{"formula": "AlTaO4", "sg": "P2/c", "xc": "PBE", "average volume per atom [Å³/atom]": 10.3, "observed": "AlTaO4 (C2/m): volume 11.73 Å³/atom (diffraction)"}
{"formula": "LiMn2S4", "sg": "Fd-3m", "xc": "LDA", "remark": "doubtful", "density of states within about 0.4 eV of the Fermi energy [states/eV per atom]": 0.487, "degree of spin polarisation around EF [%]": -82.99}
{"formula": "Sn3As2", "sg": "Pn-3m", "xc": "PBE", "density of states within about 0.2 eV of the Fermi energy [states/eV per atom]": 0.327}
{"formula": "W2Mo2S3Te5", "sg": "Pm", "xc": "PBE", "remark": "doubtful: the gap is so narrow that the bands may be crossed or inverted", "calculated minimum direct band gap [eV]": 0.112}
{"formula": "WMoIr2O8", "sg": "Pmmm", "xc": "PBE", "calculated band gap [eV]": 0.00}
{"formula": "GaAl2P2Sb", "sg": "P3m1", "xc": "PET-OMat-S (machine-learned potential)", "G_VRH [GPa]": 33.85, "VRH Young's modulus [GPa]": 86.05, "stiffness matrix element C11 [GPa]": 108.8, "stiffness matrix element C12 [GPa]": 35.74, "stiffness matrix element C13 [GPa]": 35.64, "stiffness matrix element C33 [GPa]": 134.9}
{"formula": "SiGe", "sg": "P63/mmc", "xc": "revPBE", "average volume per atom [Å³/atom]": 18.7}
{"formula": "NiSi", "sg": "Pmmn", "case": "uniaxial strain ∥ [010]: -1.2%", "xc": "r²SCAN", "density of states within about 0.2 eV of the Fermi energy [states/eV per atom]": 0.258, "Fermi-surface average of vF [10⁵ m/s]": 6.091, "strain-induced change in total energy [meV/atom]": 0.411, "σ_uniaxial (tensile > 0) [GPa]": -0.883}